Cd2SiO4 (space group Fd-3m) by SevenNet-l3i5 (machine-learned potential) -> average volume per atom 12 Å3/atom
MoWMn2Co4P4 (space group Pm) by DFT-PBEsol -> average volume per atom 11 Å3/atom
HfZr7C8 (space group C2/m) by DFT (r2SCAN) -> average volume per atom 13 Å3/atom
CdZn2Te3 (space group I-4m2) by bond-order (force field) -> average volume per atom 29 Å3/atom
YInZn2Si2N6 (space group P1) by revPBE -> average volume per atom 13 Å3/atom
Al2Ga2CO4 (space group Cc) by DFT-PBEsol -> average volume per atom 13 Å3/atom
CuAgO (space group Cmme) by DFT (LDA) (remark: doubtful: it relaxed to a cell whose proportions differ from the given one's by over 8%) -> average volume per atom 14 Å3/atom
Ti4N4SO (space group Cm) by DFT (r2SCAN) -> average volume per atom 17 Å3/atom
MoWO6 (space group P4mm) by DFT-PBE -> average volume per atom 14 Å3/atom
AlN (space group F-43m) by SevenNet-0 (machine-learned potential) -> average volume per atom 11 Å3/atom; vs experiment: AlN (P63mc): volume 10.43 Å³/atom (diffraction)
M'-lutetium tantalate by MACE-MPA-0 (machine-learned potential) -> average volume per atom 13 Å3/atom; vs experiment: volume 11.92 Å³/atom (diffraction)
MgZn3Se4 (space group P-43m) by rev-vdW-DF2 -> average volume per atom 24 Å3/atom
cubic perovskite RbZnF3 (space group Pm-3m) by r2SCAN+D3(BJ) -> average volume per atom 14 Å3/atom; vs experiment: RbZnF3 (P63/mmc): volume 14.50 Å³/atom (diffraction)
TaSiC2 (space group R3m) by DFT-PBEsol -> average volume per atom 12 Å3/atom
AlBN2 (space group P-6m2) by rVV10 -> average volume per atom 12 Å3/atom
WN (space group P63mc) by DFT-PBEsol -> average volume per atom 12 Å3/atom; vs experiment: WN (P-6m2): volume 10.23 Å³/atom (diffraction)
AuPb4 (space group Ccce) by PBE+D3(BJ) -> average volume per atom 29 Å3/atom
In2SeS (space group R3m) by PET-OMAD-S+D3(BJ) (machine-learned potential) -> average volume per atom 26 Å3/atom
B11 TiAg (space group P4/nmm) by PET-OMat-S (machine-learned potential) -> average volume per atom 17 Å3/atom; vs experiment: TiAg (P4/mmm): volume 17.17 Å³/atom (diffraction)
rock-salt calcium selenide (space group Fm-3m) by DFT-PBEsol -> average volume per atom 25 Å3/atom
Pt3S2Se4 (space group C2/m) by PBE+D3(BJ) -> average volume per atom 19 Å3/atom
TiS (titanium monosulfide) (space group P-6m2) by MACE-MPA-0 (machine-learned potential) -> average volume per atom 15 Å3/atom; vs experiment: TiS (R-3m): volume 14.86 Å³/atom (diffraction)
SrMgO4 (space group P21/c) by DFT-PBEsol -> average volume per atom 12 Å3/atom
BiCuSeO (space group P4/nmm) by MACE-MPA-0+D3(BJ) (machine-learned potential) -> average volume per atom 17 Å3/atom
Cd3ZnTe2S2 (space group Cmm2) by PET-MAD-S 1.6+D3(BJ) (machine-learned potential) -> average volume per atom 28 Å3/atom
AlGa7N8 (space group P3m1) by PET-MAD-S 1.6+D3(BJ) (machine-learned potential) -> average volume per atom 11 Å3/atom
CdZn4O5 (space group Cm) by DFT-PBE -> average volume per atom 13 Å3/atom
ZnGeO2 (space group Pm) by MACE-MPA-0 (machine-learned potential) -> average volume per atom 16 Å3/atom
4H hexagonal silver by DFT-PBE -> average volume per atom 18 Å3/atom; vs experiment: volume 18.04 Å³/atom (diffraction)
In2GaSbAs2 (space group P3m1) by SevenNet-l3i5 (machine-learned potential) -> average volume per atom 30 Å3/atom
SnC2Si5 (space group Cm) by GFN1-xTB (tight binding) -> average volume per atom 16 Å3/atom
GeSe2 (space group Fdd2) by MACE-MPA-0 (machine-learned potential) -> average volume per atom 31 Å3/atom